Crystal & Space group & Case & Functional & Remark & Result & lab value \\
\hline
monoclinic Sr₃In₂As₄ & C2/m & - & DFT (PBEsol) & doubtful: the gap is so narrow that the bands may be inverted & directional harmonic mean hole mass ⟨1/mh*⟩⁻¹ 0.159 m_0 & - \\
hexagonal Ca₂VIr₃(101̄0) & P6₃/mmc & 4.7 Å thin film & hybrid DFT (HSE06) & doubtful: it includes the strain energy of another functional's geometry & surface energy per unit area 1.55 J/m^2 & - \\
trigonal RbNaHgF₆ & P312 & - & hybrid DFT (HSE06) & doubtful: it includes the strain energy of another functional's geometry & heat of formation -1.65 eV per atom & - \\
Nb5Si3 & Fmmm & Sb substituting for Si (site 3 of 3), 1 in 12 & DFT (PBEsol) & - & mean density of states in a window of roughly ±0.4 eV centred on EF 0.471 states/eV per atom & - \\
orthorhombic SrHgSn & Cmc2₁ & neutral C interstitial, cell size N_atoms = 24 & DFT (PBEsol) & - & max. displacement of host atoms 1.080 Å & - \\
Ba3Lu2O6 & I4/mmm & - & DFT (PBEsol) & - & lowest optical-branch frequency at the BZ center (negative for an imaginary mode) 50.52 cm^-1 & - \\
tetragonal RhPdZnAl & P4mm & Fe-for-Rh substitution, 1-in-8 replacement & r²SCAN+SOC & - & mean density of states in a window of roughly ±0.4 eV centred on EF 0.272 states/eV per atom & - \\
Yb4As3 & I-43d & neutral H interstitial, 28-atom cell, Yb-rich & DFT (PBEsol) & - & defect formation enthalpy ΔHf 0.51 eV & - \\
SiSb2Te4 & R-3m & sheet, 1 layer & optPBE-vdW & - & E_vac − E_VBM 5.00 eV & - \\
LaPtGa2 & - & (001) film, about 9 Å thick (on the ordered crystal's own axes) & DFT (PBEsol) & - & mean density of states in a window of roughly ±0.2 eV centred on EF 0.987 states/eV per atom & - \\
HgZn2SSe2 & Imm2 & - & MS1 & - & calculated bandgap 0.71 eV & - \\
orthorhombic Sc₅BiSe₄(010) & Immm & 8.3 Å thin film & DFT (PBEsol) & - & calculated bandgap 0.00 eV & - \\
triclinic CdMgO₂ & P1 & - & DFT (PBEsol) & - & volume per atom 13.8 Å³ per atom & - \\
orthorhombic TiNb₂Mo₃ & Cmm2 & - & DFT (r2SCAN) & - & mean density of states in a window of roughly ±0.4 eV centred on EF 0.920 states/eV per atom & - \\
Ba2OsHO6 & Cm & neutral O vacancy (site 1 of 5), 30-atom cell & HSEsol & not the ground state & calculated HOMO-LUMO energy gap ΔEHL 1.351 eV; cell spin magnetic moment 3 μ_B; largest atomic spin magnetic moment 0.452 μ_B & - \\
Mo4SSe5Te2 & P1 & neutral Se vacancy (site 5 of 5), 24-atom cell, from the pure elements & rVV10 & doubtful: it relaxed to a cell whose proportions differ from the given one's by over 8% & defect formation enthalpy ΔHf 2.94 eV & - \\
SnO & P212121 & (010) surface, 10.9 Å film & DFT (r2SCAN) & - & E_vac − E_VBM 5.14 eV & SnO (P4/nmm): ionisation energy = 4.65 eV (film, p-type, measured in air, photoelectron spectroscopy in air) \\
trigonal ZrTaSeTe₃ & P3m1 & - & r²SCAN+D3(BJ) & - & lattice constant a 3.786 Å; lattice constant c 13.32 Å & - \\
trigonal W₃VS₄Te₄ & P3m1 & As-for-Te substitution (site 2 of 4), 1-in-16 replacement & MGGAC & - & mean density of states in a window of roughly ±0.4 eV centred on EF 0.168 states/eV per atom; spin polarization near the Fermi level -26.20 %; cell spin magnetic moment 4.763 μ_B; largest atomic spin magnetic moment 1.250 μ_B & - \\
cubic Sn₆SiO₈ & F4̄3m & - & hybrid DFT (HSE06) & - & lattice constant a 10.38 Å & - \\
SiC & - & two-dimensional crystal & DFT (LDA) & - & E_vac − E_CBM 2.76 eV & - \\
cubic BaAuGe & P2₁3 & In-for-Au substitution, 1-in-8 replacement & DFT (r2SCAN) & - & substitution energy E_sub 0.76 eV & - \\
monoclinic V₃PtN(110) & C2/m & 10.6 Å thin film & hybrid DFT (HSE06) & - & electron work function 3.77 eV & - \\
trigonal Au₄AgCu₂Sn₅ & P3m1 & Ga-for-Au substitution (site 2 of 4), 1-in-12 replacement & DFT (LDA) & doubtful: it includes the strain energy of another functional's geometry & substitution energy E_sub 0.28 eV & - \\
orthorhombic Pd₂CuAl & Pmmm & - & DFT (r2SCAN) & - & lattice constant a 3.019 Å; b lattice parameter 3.134 Å; lattice constant c 5.743 Å; ρ_calc 9.269 g/cm^3; nearest-neighbor distance averaged over all atoms 2.602 Å; avg. distance from Pd to its 12 NNs 2.720 Å & - \\
Cs2K2SnGeF12 & C2 & - & DFT (PBEsol) & doubtful & directional harmonic mean hole mass ⟨1/mh*⟩⁻¹ 9.072 m_0 & - \\
rhombohedral Pb₃CdSnS₅(112̄0) & R3m & 6.1 Å thin film & vdW-DF2 & - & E_vac − E_VBM 4.87 eV & - \\
Sc3RuAg2 & P4/mmm & (110) surface, 4.6 Å film & DFT (PBEsol) & - & calculated bandgap 0.00 eV & - \\
CuSiO3 & Pmma & Sc substituting for Cu, 8.33% Sc & mBEEF & not the ground state & calculated largest gap near EF 1.501 eV; calculated HOMO-LUMO energy gap ΔEHL 0.000 eV & undoped CuSiO3 (dehydrated dioptase, R-3): band gap = 3.52 eV (powder, 300 K, UV-VIS reflectance) \\
SiGe & P21/m & (010) surface, 3.9 Å film, hydrogen-capped & LAK & - & E_vac − E_VBM 5.22 eV & - \\
hexagonal Nb₆CuAsP & P6̄ & - & DFT (r2SCAN) & - & volume per atom 16.5 Å³ per atom & - \\
rhombohedral KIrF₆(112̄0) & R3̄m & 3.8 Å thin film & DFT (r2SCAN) & - & E_vac − E_VBM 7.19 eV & - \\